* In6 S2 Se2 Te5 in C2/m, monoclinic: r²SCAN+D3(BJ) V/N 28.6 Å3/atom
* S1 Se1 Te4 Zr3 in P3m1, trigonal: rVV10 (remark: without LO-TO splitting) top zone-centre optical mode 267 cm^-1
* Al1 O1 P1 Se3 in P1, triclinic: DFT-PBEsol (remark: doubtful) electron band mass 1.09 m₀
* SiSe2 (silicon diselenide) in P6_3mc, hexagonal: optB88-vdW V/N 22.2 Å3/atom; vs measured: SiSe2 (Ibam): volume 28.28 Å³/atom (diffraction)
* La-Ru compound LaRu in P6_3/mmc, hexagonal: DFT-PBEsol basal-plane ρλ 27.63 10⁻¹⁶ Ω m², c-axis resistivity–mean free path product 7.313 10⁻¹⁶ Ω m², Hill-averaged Poisson ratio 0.380, v_L (polycrystal) 3.959 km s⁻¹, shear sound speed (polycrystalline) 1.740 km s⁻¹, Debye temperature from elastic wave velocities 201.2 K
* Cu3NiAl8 in Pm-3m: DFT-r2SCAN E_form -0.28 eV per atom
* ordered Zr0.25Ti0.75B in Pmm2, orthorhombic: DFT-PBEsol Debye temperature from elastic wave velocities 834.4 K
* silver potassium hydride AgKH2 in R3m, rhombohedral: DFT (LDA) V/N 12.8 Å3/atom
* cadmium aluminum fluoride CdAlF6 in R-3m, rhombohedral, on the lattice of CdTlF6: DFT-r2SCAN (remark: doubtful) mean nearest-neighbour distance 1.865 Å
* Ge1 Mo1 Pd1 Si1 in Pmn2_1, orthorhombic: PET-OMat-S (machine-learned potential) (remark: doubtful: it relaxed to a cell whose proportions differ from the given one's by over 8%) VRH shear modulus G 51.55 GPa, Hill-averaged Young's modulus 138.7 GPa, Hill-averaged Poisson ratio 0.346, v_L (polycrystal) 5.218 km s⁻¹, shear sound speed (polycrystalline) 2.535 km s⁻¹, Debye temperature from elastic wave velocities 338.8 K
* ordered AlAs0.5Sb0.5 in P3m1, trigonal: M06-2X calculated minimum vertical band gap 2.963 eV
* Ag1 Ba1 F1 Se1 in P4/nmm, tetragonal, +3% uniaxial strain along [100], other dimensions held: DFT-HSE06 calculated minimum vertical band gap 2.086 eV, energy relative to the unstrained structure 5.660 meV per atom, uniaxial stress (tension positive) 2.594 GPa
* Br6 Ge1 Rb1 Sc1 in P312, trigonal: DFT-PBEsol calculated band-gap energy 2.72 eV
* Ru2NiAl3 in Cmmm: OFR2 V/N 12.7 Å3/atom
* scandium titanium sulfide Sc2TiS4 in Cmmm, orthorhombic, on the lattice of Sc2HfS4: r²SCAN-L calculated band-gap energy 0.00 eV
* Cu5Si (pentacopper silicide) in R32, rhombohedral, on the lattice of Cu5Ge: MACE-MPA-0 (machine-learned potential) lowest zone-center optical phonon frequency (negative if imaginary) 83.54 cm^-1